CdZnSSe (R3m); Stillinger-Weber (force field); cell volume per atom: 23.6 Å³/atom
niobium(III) nitride (P63mc); PET-MAD-S 1.6 (machine-learned potential); cell volume per atom: 13.1 Å³/atom [measured: NbN (Fm-3m): volume = 10.47 Å³/atom (diffraction)]
ordered Cd0.5Hg0.5Se (R3m); Stillinger-Weber (force field); cell volume per atom: 27.9 Å³/atom
Ni2CuZn3 (P4/mmm); PET-OMat-S (machine-learned potential); cell volume per atom: 12.3 Å³/atom
Ba2MnVO6 (Pmm2), (001)-plane biaxial strain: -3%; DFT (PBEsol); cell volume per atom: 11.7 Å³/atom
PbGe (I-4m2); DFT (PBEsol); cell volume per atom: 24.8 Å³/atom
ordered GaTe0.5Se0.5 (R3m), (0001)-plane biaxial strain: -1.2%; r2SCAN+D3(BJ); cell volume per atom: 27.0 Å³/atom
boron nitride (P-6m2), WC-type starting geometry; rev-vdW-DF2; cell volume per atom: 5.9 Å³/atom [measured: BN (F-43m): volume = 5.91 Å³/atom (diffraction)]
ordered GaP0.6As0.4 (R3m); DFT (PBE); cell volume per atom: 22.0 Å³/atom
ordered Ge0.5Si0.5S2 (I-4); PET-OMat-S (machine-learned potential); cell volume per atom: 24.5 Å³/atom
Mn2PAs (Pmc21), -1.5% biaxial strain in the (001) plane; SevenNet-0 (machine-learned potential); cell volume per atom: 12.8 Å³/atom
Na2VF6 (P42/mnm); PBE+U; cell volume per atom: 14.2 Å³/atom
PtNiGe2 (Pmc21), uniaxially strained by -1% along [001]; PET-OMat-S (machine-learned potential); cell volume per atom: 15.2 Å³/atom
RuPt4 (I4/mmm), (001)-plane biaxial strain: +0.75%; DFT (PBE); cell volume per atom: 15.3 Å³/atom
zinc-blende SnC (F-43m); DFT (PBEsol); cell volume per atom: 15.9 Å³/atom
ScInAl2O6 (R3), (11-20)-plane biaxial strain: -1%; MACE-MPA-0 (machine-learned potential); cell volume per atom: 10.2 Å³/atom